{"formula": "α-Zr", "sg": "P63/mmc", "case": "(10-10) surface, 11.0 Å film", "xc": "DFT (r2SCAN)", "workfunction [eV]": 3.83, "lab value": "Zr (P63/mmc): work function = 4.05 eV (photoelectric measurement)"}
{"formula": "ordered In0.8Al0.2Sb(010) surface", "sg": "Cm", "case": "9.1 Å thin film", "xc": "DFT (PBEsol)", "electron affinity (EA) [eV]": 3.91}
{"formula": "CsCuHfN2", "sg": "P-4m2", "xc": "revTPSS", "calculated band gap [eV]": 0.26}
{"formula": "ordered Ba0.5Sr0.5TiO3", "sg": "Imm2", "case": "v_Ti^{×}, 30-atom supercell, elemental reference states", "xc": "SevenNet-l3i5+D3(BJ) (machine-learned potential)", "defect formation energy [eV]": 14.29}